| formula | symmetry | case | experiment | theory | remark | result |
|---|---|---|---|---|---|---|
| NiYGe$_2$ | Cmcm | +2% biaxial strain in the (010) plane | - | r²SCAN | - | N(E) within ~0.2 eV of E$_F$ 0.392 states/eV per atom; strain energy E$_s$ 4.556 meV per atom; mean in-plane stress (negative in compression) 2.190 GPa |
| boron nitride | F-43m | - | volume = 5.91 Å³/atom (diffraction) | HSE | - | average volume per atom 5.8 Å³/atom |
| Cs2SiH6 | Fm-3m | +2% uniaxial strain along [001] | - | MS2 | - | electron band mass 0.45 m₀ |
| Zn$_2$Co$_3$B$_2$ | Cmmm | spins alternating (001) planes | - | HISS | doubtful: the cell isn't fully relaxed | average volume per atom 10.2 Å³/atom |
| lithium hydrogen fluoride | R-3m | - | - | SevenNet-0 (machine-learned potential) | - | average volume per atom 8.9 Å³/atom |
| purple plague (gold dialuminide) | Fm-3m | -2% uniaxial strain along [110] | unstrained AuAl2 (Fm-3m): band gap = 0 eV (a metal, no gap) | TM | - | calculated E$_g$ 0.00 eV |
| VMoB2 | Amm2 | - | - | r²SCAN+SOC | - | N(E) within ~0.2 eV of E$_F$ 0.436 states/eV per atom |
| FeTi2Ga2 | P4/mbm | +3% biaxial strain in the (001) plane | - | PBEsol+DMFT | - | largest persistent d-electron local moment in the paramagnet 1.002 Bohr magnetons; instantaneous d-shell moment (maximum over sites) 2.068 Bohr magnetons; quasiparticle mass renormalization 2.247 |